Simulation summary

Q: What does LDA give for a two-dimensional crystal of Al8Te4SeS3?
A: The average electron effective mass is 0.42 m_0.

Q: What does r2SCAN+D3(BJ)-ATM give for Al2AgTi in P4/mmm?
A: The lowest zone-center optical phonon frequency (negative if imaginary) is 100.8 cm-1.

Task: estimate the r²SCAN result for a neutral vacant As site (VAs) in SnZnAsSb in R3m (28-atom supercell, elemental reference states).
Answer: formation energy 1.5 eV

Task: estimate the PBEsol result for the (010) surface of TaNbO5 in Cm (7.7 Å film).
Answer: average distance from each atom to its closest neighbor 1.868 Å, distance between the top and bottom atomic planes of the slab 6.262 Å and minimum atomic pair distance r_min 1.833 Å

Q: What does PBEsol give for ZnMgSiGeO6 in R3 (remark: doubtful)?
A: The hole effective mass (harmonic mean over directions) is 2.696 m_0.

Task: estimate the PBE result for the (010) surface of Al3GaP4 in Cm (7.7 Å film).
Answer: calculated E_gap 1.9 eV

Task: estimate the PBEsol result for As replacing S (AsS) (next to 3 Sn) in Sn3ZrS8 in R-3m (1 of 16 replaced).
Answer: cell length a 7.289 Å, unit-cell parameter c 18.08 Å, mean distance between the dopant and its 3 nearest neighbours 2.706 Å and volumetric strain based on volume per atom 0.289 %

Q: What does PBEsol give for the (010) surface of mohite (dicopper tin trisulfide) (11.4 Å slab)?
A: The electron affinity χ is 4.9 eV.

Task: estimate the LDA result for neutral As on the In site (AsIn) (site 2 of 2) in GaInAs2 in P3m1 (32-atom supercell, elemental reference states) (remark: doubtful: it includes the strain energy of another functional's geometry).
Answer: formation energy 1.5 eV

Task: estimate the PBEsol result for AlGaInBP4 in Cm.
Answer: average distance from Ga to its 4 nearest neighbors 2.321 Å and average distance from In to its 4 nearest neighbors 2.470 Å

Task: estimate the MEAM (force field) result for molybdenum in Im-3m.
Answer: V/N 16 Å3/atom
Experiment gives it a volume of 15.58 Å³/atom (diffraction).

Task: estimate the LDA result for Sc2BC2 in I4/mmm (remark: doubtful: it includes the strain energy of another functional's geometry).
Answer: ΔHf -0.6 eV atom⁻¹

Task: estimate the PBEsol result for the (100) Ga5P4Sb surface in I-4m2 (5.9 Å slab).
Answer: calculated E_gap 0.0 eV

Q: What does PBEsol give for SnGe in R-3m?
A: The DOS within ~0.2 eV of EF is 0.179 states/eV per atom and the average Fermi velocity is 5.389 10⁵ m/s.

Task: estimate the optB88-vdW result for a two-dimensional crystal of MoW3S6Se2 in Cm (1-layer-thick film) (remark: doubtful).
Answer: electron affinity χ 4.0 eV

Task: estimate the PBEsol result for a two-dimensional crystal of Mo3NbO8.
Answer: DOS within ~0.4 eV of EF 0.127 states/eV per atom